La2ZnPtO6 in P21/c / HSE06 / theoretical smallest direct gap 3.35 eV
orthorhombic perovskite bismuth indate in Pna2_1, #33 / r2SCANh / theoretical smallest direct gap 4.33 eV / crystal density 8.79 g/cm³ / energy above the lowest-energy combination of other phases 34 meV per atom
ordered Ga0.75Al0.25N in Pmn2_1, #31 / r2SCAN / theoretical smallest direct gap 2.99 eV; vs measured: Ga0.75Al0.25N (alloy, P63mc): band gap = 3.95 eV (film, 106 nm, 300 K, spectroscopic ellipsometry)
Tl2Te5 in C2/m / HSE06 / theoretical smallest direct gap 0.45 eV / theoretical electronic band gap Eg with SOC included 0.00 eV
CaGa2P2 in P6_3/mmc, #194 / HSE06 / theoretical smallest direct gap 1.55 eV / theoretical electronic band gap Eg with SOC included 0.80 eV / crystal density 3.80 g/cm³ / energy above the lowest-energy combination of other phases -32 meV per atom; vs measured: density = 3.853 g/cm³ (hexagonal, single crystal, 200 K, X-ray density)
Ca3Ga2O6 in I4/mmm, #139 / HSE06 / theoretical smallest direct gap 4.18 eV / theoretical electronic band gap Eg with SOC included 3.29 eV / crystal density 4.38 g/cm³ / energy above the lowest-energy combination of other phases 86 meV per atom
cubic boron antimonide / HSE06 / theoretical smallest direct gap 3.46 eV
orthorhombic CZGeS / HSE06 / theoretical smallest direct gap 1.83 eV / theoretical electronic band gap Eg with SOC included 1.83 eV / crystal density 4.31 g/cm³ / energy above the lowest-energy combination of other phases -14 meV per atom; vs measured: smallest direct gap = 2.38 eV (300 K, electrolyte electroreflectance), band gap = 2.25 eV (wurtz-stannite, direct), density = 4.37 g/cm³ (orthorhombic wurtz-stannite, observed)
NaBaSn in Imm2, #44 / HSE06 / theoretical smallest direct gap 0.35 eV
TbH2Br in R-3m, #166 / HSE06 (remark: 4f levels left out) / theoretical smallest direct gap 2.69 eV / theoretical electronic band gap Eg with SOC included 2.38 eV
MgGa2SnN4 in I-42m / HSE06 / theoretical smallest direct gap 2.44 eV / crystal density 5.61 g/cm³ / energy above the lowest-energy combination of other phases 46 meV per atom
MgB9N in R-3m, #166 / HSE06 / theoretical smallest direct gap 2.45 eV / crystal density 2.62 g/cm³ / energy above the lowest-energy combination of other phases -64 meV per atom; vs measured: density = 2.57 g/cm³ (trigonal, X-ray density from lattice parameters)
alpha-titanium nitride iodide in Pmmn, #59 / HSE06 / theoretical smallest direct gap 0.54 eV / theoretical electronic band gap Eg with SOC included 0.47 eV
CdGaON in Pna21 / HSE06 / theoretical smallest direct gap 1.69 eV / theoretical electronic band gap Eg with SOC included 1.69 eV
CuCd2GaTe4 in I-42m, #121 / r2SCAN+rVV10 / theoretical smallest direct gap 0.80 eV
alpha-trizinc diphosphate / HSE06 / theoretical smallest direct gap 5.52 eV / crystal density 3.69 g/cm³ / energy above the lowest-energy combination of other phases -41 meV per atom; vs measured: density = 3.83 g/cm³ (monoclinic)